Within DFT (PBE), Ba₂O₆TaZr (P4/mmm) is found to have a unit cell dimension a of 4.172 angstrom, a c of 8.375 angstrom, a density ρ of 7.323 g/cm3, an average nearest-neighbor distance of 2.243 angstrom, a smallest first-neighbour distance of oxygen of 2.031 angstrom and a d_max from O to its first coordination shell of 2.156 angstrom.

C₂HfTa (P4/mmm) was studied in DFT (PBEsol), where its mean atomic volume equals 11.5 Å3/atom.

Sc2O3 (P6/mmm) was studied in hybrid DFT (HSE06), where its calculated smallest direct gap equals 3.467 eV. In experiments on Sc2O3 (Ia-3), the band gap is 5.9 eV (single crystal).

CdHgSe₂ (P3m1) (-1.5% uniaxial deformation along [11̄00]) was studied in PET-OMat-S (machine-learned potential), where its wavenumber of the lowest-lying optical phonon at the Brillouin zone centre (negative if imaginary) equals 28.11 cm⁻¹.

Within DFT (PBE), GeO₈SiZr₂ (I4̄) (+1.2% uniaxial deformation along [110]) is found to have a mean atomic volume of 10.5 Å3/atom.

InAlN2 (P3m1) was studied in PET-OMAD-S (machine-learned potential), where its mean atomic volume equals 12.9 Å3/atom.

Hf3ZrO8 (P-4m2) (+2.4% biaxial strain in the (001) plane, other dimensions held) was studied in DFT (LDA), where its calculated smallest direct gap equals 3.902 eV.

Al₃CuPr (I4mm) (+0.75% shear deformation between [110] and [001]) was studied in CHGNet 0.3.0 (machine-learned potential), where its E_strain equals 0.056 meV atom⁻¹ and its tangential stress equals 0.120 GPa.

BCRu (P6̄m2) was studied in PET-OMat-S (machine-learned potential) (remark: not the ground state), where its heat of formation equals 0.53 eV per atom.

Within hybrid DFT (HSE06), BiSbSe₃ (C2) is found to have a calculated smallest direct gap of 1.246 eV.

wurtzite AlN (+1% uniaxial deformation along [112̄0]) was studied in DFT (PBEsol), where its wavenumber of the lowest-lying optical phonon at the Brillouin zone centre (negative if imaginary) equals 235.3 cm⁻¹, its average high-frequency dielectric constant equals 4.573 and its orientationally averaged refractive index in the long-wavelength limit equals 2.139. Experiment gives unstrained AlN (P63mc) an electronic permittivity of 4.6 and a refractive index of 2.11 (at 1550 nm, 300 K).

Within PBE0@PBE, AlSe₃Y (R32) (biaxially strained by -2% in the (0001) plane) is found to have a calculated band-gap energy of 2.63 eV.

Within SevenNet-l3i5 (machine-learned potential), Co₄Ge₄SrZr (C2/m) is found to have a wavenumber of the lowest-lying optical phonon at the Brillouin zone centre (negative if imaginary) of 84.57 cm⁻¹.

Within EAM (force field), CoFeNiPd (Pmmm) is found to have a Voigt–Reuss–Hill shear modulus of 52.63 GPa and a Hill-averaged Young's modulus of 141.9 GPa.

Li₃PS₂Se₂ (P2₁) was studied in r2SCAN+SOC (remark: doubtful: it includes the strain energy of another functional's geometry), where its total-energy difference E − E(ordered Fmm2) equals -2.367 meV atom⁻¹.

NiSi (Pmmn) was studied in WC, where its DOS within ~0.2 eV of E_F equals 0.279 states/eV per atom and its ⟨v_F⟩ equals 5.793 10⁵ m/s.

BaTaO3 (Pm-3m) (+3% biaxial strain in the (111) plane) was studied in DFT (r2SCAN), where its DOS within ~0.2 eV of E_F equals 0.260 states/eV per atom.

Within HSE06@PBE, lonsdaleite (C) (biaxially strained by +2% in the (0001) plane, cell otherwise fixed) is found to have a calculated band-gap energy of 4.48 eV. Experimentally, unstrained C (phase not stated) has a band gap of 5.4 eV.

Within rVV10, Mo₃O₁₂W (Pm) (biaxially strained by +2.4% in the (001) plane, cell otherwise fixed) (remark: without LO-TO splitting) is found to have a maximum zone-center phonon frequency (no LO-TO splitting) of 1000 cm⁻¹.

Within PBE+D3(BJ), Cl₈HfTi (P2) (-1.5% uniaxial deformation along [001]) is found to have a mean atomic volume of 26.2 Å3/atom.

Within DFT (PBE), CaPbAl4S8 (P422) is found to have a calculated smallest direct gap of 3.328 eV.

Fe₂PdRu (Pmmm) (in the unit cell of Fe₂CoPd) was studied in DFT (LDA), where its magnetization M equals 0.92 Bohr magnetons per atom.

InN₅Sc₂Y₂ (R3m) was studied in DFT (PBEsol), where its density ρ equals 5.920 g/cm3, its average nearest-neighbor distance equals 2.314 angstrom, its unit cell dimension a equals 3.314 angstrom, its c equals 40.03 angstrom and its mean bond length between the In site and its 6 nearest neighbours equals 2.339 angstrom.

KLiO₆Ta₂ (R3) (at 6 GPa) was studied in DFT (PBE), where its mean atomic volume equals 11.9 Å3/atom.

B1 ClLi was studied in GW (G₀W₀@PBE), where its calculated band-gap energy equals 9.08 eV. Experimentally, ClLi (Fm-3m) has a band gap of 9.4 eV.

Al₂GaInSb₄ (Cm) (-1% uniaxial deformation along [001]) was studied in DFT (PBEsol), where its mean atomic volume equals 30.0 Å3/atom.

FeSi-type OsSi (P2₁3) was studied in optB88-vdW, where its wavenumber of the lowest-lying optical phonon at the Brillouin zone centre (negative if imaginary) equals 125.6 cm⁻¹.

Within SevenNet-l3i5 (machine-learned potential), Fe₂TaW (Fm3̄m) (remark: without LO-TO splitting) is found to have a maximum zone-center phonon frequency (no LO-TO splitting) of 134 cm⁻¹.

Within PBE+D3(BJ), wurtzite InSb (P6₃mc) is found to have a mean atomic volume of 35.1 Å3/atom. In the lab, InSb (F-43m) shows a volume of 33.85 Å³/atom (diffraction).

Within DFT (PBEsol), chalcopyrite CuGaSe₂ (biaxially strained by +1.6% in the (001) plane) (remark: without LO-TO splitting) is found to have a maximum zone-center phonon frequency (no LO-TO splitting) of 237 cm⁻¹. As measured, unstrained CuGaSe2 (chalcopyrite, I-42d) has a highest zone-centre phonon of 273 cm⁻¹ (single crystal, E mode, Raman).

An ultrathin sheet of GeSe₂Sn (+2% uniaxial strain along the shortest lattice vector, other dimensions fixed) was studied in rev-vdW-DF2 (remark: doubtful: the k-points may have missed a band edge, or a crossing of bands), where its electron affinity equals 3.83 eV.

Al₆Ru₃Ti (Amm2) (biaxially strained by -1% in the (010) plane) was studied in DFT (r2SCAN), where its unit cell dimension a equals 4.310 angstrom, its lattice constant b equals 4.380 angstrom, its c equals 14.72 angstrom, its density ρ equals 6.132 g/cm3, its average nearest-neighbor distance equals 2.554 angstrom and its smallest first-neighbour distance of titanium equals 2.638 angstrom.